When Al6PAs5 [Pm] (-4.5% biaxial strain in the (001) plane) is calculated with DFT (r2SCAN), the conduction-band effective mass is 0.30 m₀.

We ran WC on rhombohedral ordered Sc0.75In0.25N [R-3m, #166] (+2.4% axial strain along [0001] at fixed cross-section) and found that its calculated direct gap Eg,dir is 1.512 eV.

When an atomically thin sheet of BiSbSe3 (+2% uniaxial strain along the shortest lattice vector, other dimensions fixed) is calculated with DFT (PBE), the E_vac − E_CBM is 5.20 eV.

We ran DFT (PBE) on tetragonal AgAl6AuLa2 [P4mm, #99] (+2% axial strain along [010] at fixed cross-section) and found that its mean density of states in a window of roughly ±0.2 eV centred on EF is 0.265 states/eV per atom.

We ran DFT (PBEsol) on Au2BiScO4 [P-3m1] and found that its ΔHf is -1.44 eV per atom.

When LiLaTiO4 [P4/nmm] (-2.25% biaxial strain in the (001) plane) is calculated with hybrid DFT (HSE06), the calculated VBM–CBM gap is 3.87 eV.

When Si6C5Ge [P3m1] is calculated with rev-vdW-DF2, the ΔHf is -0.07 eV per atom.

We ran DFT (PBEsol) on antiperovskite BiCa3N and found that its mean atomic volume is 22.8 Å^3/atom. As measured, BiCa3N (Pm-3m) has a volume of 23.36 Å³/atom (diffraction).

We ran HSE06@PBE on SnGeSiSe6 [P2] (+1.6% biaxial strain in the (100) plane) and found that its calculated VBM–CBM gap is 1.04 eV.

When orthorhombic N3Ti2Zr [Fmmm, #69] is calculated with DFT (PBE), the mean density of states in a window of roughly ±0.4 eV centred on EF is 0.389 states/eV per atom.

We ran GFN1-xTB (tight binding) on monoclinic AlGaInP3 [Cm, #8] (-1% uniaxial deformation along [010]) and found that its mean atomic volume is 23.0 Å^3/atom.

When α-MnS [Fm-3m] (+1.2% biaxial strain in the (001) plane) is calculated with rev-vdW-DF2 (remark: not the ground state), the mean atomic volume is 16.1 Å^3/atom. In the lab, unstrained MnS (Fm-3m) shows a volume of 17.82 Å³/atom (diffraction).